When orthorhombic calcium bromide is calculated with vdW-DF-cx, the volume is 32.2 Å³ per atom. As measured, CaBr2 (Pnnm) has a volume of 32.74 Å³/atom (diffraction).
When CoB₂O₄F [No. 145] is calculated with DFT-r2SCAN, the calculated gap between filled and empty bands at the mesh's k-points, which can be wider than the band gap (0 if under 0.1 eV) is 0.55 eV.
We ran DFT-PBE on TaW3N4 [P-3m1] and found that its volume is 10.4 Å³ per atom.
We ran DFT-PBE on NiCoSi₄ [No. 12] (-1.5% (010) biaxial strain) and found that its lattice constant a is 12.43 Å, its lattice constant b is 3.846 Å, its lattice constant c is 6.497 Å, its density is 4.995 g/cm³, its mean distance to the nearest neighbour is 2.293 Å and its shortest distance from Si to its first shell of neighbours is 2.274 Å.
When Ga₃AsSb₂ [No. 119] is calculated with PET-OMat-S+D3(BJ) (machine-learned potential), the volume is 26.8 Å³ per atom.
When WZr₂HfF₁₂ [No. 166] is calculated with DFT-PBE, the density of states within about 0.4 eV of the Fermi level is 0.564 states/eV per atom.
When In3AlAs4 [R3m] is calculated with DFT-PBEsol, the volume is 26.8 Å³ per atom.
We ran GFN1-xTB (tight binding) on ordered Ge₀.₁₂₅Sn₀.₈₇₅ [No. 215] and found that its volume is 32.7 Å³ per atom.
When CdPbRb₂Br₆ [No. 123] (at the lattice parameters of Rb₂PbCdCl₆) is calculated with DFT-PBEsol, the mean distance to the nearest neighbour is 2.863 Å and the mean distance from the Br site to its first shell of neighbours is 2.689 Å.
We ran rev-vdW-DF2 on ordered MoS₀.₅Te₁.₅ [No. 164] and found that its lattice constant a is 3.439 Å, its lattice constant c is 27.31 Å, its density is 7.204 g/cm³, its mean distance to the nearest neighbour is 2.633 Å, its shortest distance from Mo to its first shell of neighbours is 2.460 Å and its longest distance from Mo to its first shell of neighbours is 2.730 Å.
We ran PBE+D3(BJ) on Sb2S3 [C2/m] (-1.5% biaxial strain in the (001) plane) and found that its lattice constant a is 13.83 Å, its lattice constant b is 3.742 Å, its lattice constant c is 9.175 Å, its density is 4.773 g/cm³, its mean distance to the nearest neighbour is 2.509 Å and its shortest distance from Sb to its first shell of neighbours is 2.484 Å. In the lab, unstrained Sb2S3 (stibnite, Pnma) shows a density of 4.63 g/cm³ (calculated from X-ray cell).
We ran DFT-PBE on ordered Cd₀.₅Zn₀.₅SnO₃ [No. 146] (+0.5% (0001) biaxial strain) and found that its hole mass (harmonic mean over directions) is 2.856 m_e, its energy relative to the unstrained cell is 0.443 meV/atom and its mean in-plane stress, positive in tension is 1.526 GPa.
When CdZnTe2 [P3m1] is calculated with DFT (LDA), the calculated band gap is 0.39 eV.
We ran SevenNet-0+D3(BJ) (machine-learned potential) on ordered Hf₀.₅Zr₀.₅O₂ [No. 115] ((001) plane strained biaxially by +2%, remaining dimensions unchanged) (remark: without LO-TO splitting) and found that its top optical phonon is 614 cm⁻¹.
We ran DFT-PBEsol on ordered Hf₀.₅Zr₀.₅AuAl [No. 189] and found that its density of states within about 0.4 eV of the Fermi level is 0.451 states/eV per atom.
We ran DFT-PBEsol on Sn₆CeLu [No. 123] and found that its net moment is 0.07 μB per atom.
When Li₃Au [No. 225] is calculated with PBE+D3(BJ), the energy of formation is -0.44 eV per atom.
When NbHfB₄ [No. 191] is calculated with PET-OMAD-S (machine-learned potential), the energy of formation is -0.93 eV per atom.
We ran r²SCAN+SOC on W₃Ta₂Ge₂Si₈ [No. 42] and found that its density of states within about 0.4 eV of the Fermi level is 0.237 states/eV per atom.
When ordered Zr₀.₇₅Ti₀.₂₅PtSi [No. 6] (+2% (001) biaxial strain) is calculated with PET-MAD-S 1.6 (machine-learned potential), the energy relative to the unstrained cell is 11.37 meV/atom and the mean in-plane stress, positive in tension is 5.568 GPa.
We ran DFT-PBEsol on zirconium germanate [No. 119] and found that its volume is 12.7 Å³ per atom. Measurements on ZrGeO4 (I41/a) find a volume of 10.41 Å³/atom (diffraction).
We ran DFT-PBEsol on Au₄C₃ [No. 166] and found that its energy of formation is 1.63 eV per atom.
We ran DFT-PBE on a sheet of GaTe and found that its mean electron mass is 0.27 electron masses.
We ran DFT-PBE on L12 InPt₃ [No. 221] and found that its volume is 16.7 Å³ per atom. When InPt3 (Pm-3m) is measured, the volume is 15.86 Å³/atom (diffraction).